First-principles data

Calculations on Ga2ZnSTe3 (P1, No. 1) with PET-OMat-S (machine-learned potential) yield a V/N of 29 Å³/atom.
With PBEsol, we obtain for Nb2TaHfGe2 (I4mm, No. 107) a V/N of 17 Å³/atom.
With rSCAN, we obtain for Sc2CsRbSe4 (P-6m2, No. 187) (cell parameters taken from RbCsSc2S4) a computed VBM–CBM gap of 1.5 eV.
Calculations on Al5Sb3As2 (Cm, No. 8) with optB86b-vdW (remark: doubtful) yield an average electron effective mass of 0.39 m_0.
Calculations on Pd2LiH (Fd-3m, No. 227) with MACE-MPA-0 (machine-learned potential) yield a lowest q = 0 optical phonon frequency ν_opt (minus sign if imaginary) of -100.6 cm-1.
With r2SCAN, we obtain for Mg3Ca (Pm-3m) a density of 1.736 g/cm3, an average nearest-neighbour interatomic distance of 3.368 Å, a unit-cell parameter a of 4.763 Å and a Ca-site bond length averaged over the 12 nearest neighbours of 3.368 Å.
Calculations on GaMg2PN4 (Pmn2_1, No. 31) (biaxially strained by +1.6% in the (001) plane) with PBEsol yield a lowest q = 0 optical phonon frequency ν_opt (minus sign if imaginary) of 147.5 cm-1, an average high-frequency dielectric constant of 4.794 and an isotropically averaged refractive index n(λ → ∞) of 2.189.
With HSE06, we obtain for ZrWC2 (P-6, No. 174) a computed VBM–CBM gap of 0.0 eV.
Calculations on TaB4 (P63/mmc) with PET-OMAD-S (machine-learned potential) yield a V/N of 9 Å³/atom.
Calculations on Sr2SiN2F2 (P-3m1, No. 164) with PBEsol yield a stiffness matrix element C33 of 137.3 GPa, a stiffness matrix element C44 of 3.75 GPa and a Poisson's ratio (Hill) of 0.406.
With MS-B86bl, we obtain for ScMgAu2 (P4/mmm) a DOS within ~0.2 eV of E_F of 0.478 states/eV per atom.
With LDA, we obtain for AlRh2Ta (P4/mmm, No. 123) a V/N of 14 Å³/atom.
With LDA, we obtain for GaRbTe2 (I4/mcm, No. 140) a V/N of 31 Å³/atom.
With r2SCAN, we obtain for moganite (SiO2) (C2/c) (+1% biaxial strain in the (010) plane) an E_strained − E_unstrained of 0.701 meV atom⁻¹ and an average in-plane stress (σ_xx + σ_yy)/2 (tensile > 0) of 0.877 GPa.
With SevenNet-l3i5 (machine-learned potential), we obtain for NiMg2N2 (Fmmm, No. 69) an elastic Debye temperature θ_D of 499.6 K.
Calculations on Na2Mg2PSb (P4mm) with PBEsol yield a formation energy of -0.5 eV/atom.
Calculations on MoW3Se2Te6 (P3m1, No. 156) with r2SCAN+rVV10 yield a unit-cell parameter a of 3.474 Å, a unit-cell parameter c of 27.93 Å, a density of 8.937 g/cm3, an average nearest-neighbour interatomic distance of 2.676 Å, a d_min(W–first shell) of 2.571 Å and a longest center-to-vertex distance in the W coordination polyhedron of 2.712 Å.
With EAM (force field), we obtain for PdTa4 (I4/mmm, No. 139) a V/N of 18 Å³/atom.
Calculations on Y4Hf3ZrPb4 (C2/m) (on the lattice of Y4Hf3ZrSb4) with r2SCAN yield an average nearest-neighbour interatomic distance of 3.059 Å and a Pb-site bond length averaged over the 9 nearest neighbours of 3.096 Å.
Calculations on MgCa2Ba (Fm-3m, No. 225) with PET-OMat-S (machine-learned potential) yield a bulk modulus B of 18 GPa.
Calculations on HgCd3STe3 (P3m1) with MACE-MPA-0 (machine-learned potential) yield a lowest q = 0 optical phonon frequency ν_opt (minus sign if imaginary) of 21.49 cm-1.
With PET-OMAD-S+D3(BJ) (machine-learned potential), we obtain for ZnSrSi2N4 (I-4, No. 82) a lowest q = 0 optical phonon frequency ν_opt (minus sign if imaginary) of 158.1 cm-1, a directionally averaged lattice thermal conductivity κ_L at 300 K of 4.798 W m-1 K-1, a κ_L perpendicular to c at 300 K of 5.379 W m-1 K-1, a c-axis phonon thermal conductivity κ_ph at T = 300 K of 3.636 W m-1 K-1 and an orientation-averaged phonon thermal conductivity at 300 K for isotopically pure material of 4.845 W m-1 K-1.
As measured, unstrained HfN (Fm-3m) has a volume of 11.53 Å³/atom (diffraction). With HISS+SOC, we obtain for B1 hafnium nitride (ε_[111] = -2.4%, uniaxial) a V/N of 11 Å³/atom.
With GW (G₀W₀@r2SCAN), we obtain for Tl2HgCl2 (I4/mmm, No. 139) a computed VBM–CBM gap of 3.8 eV.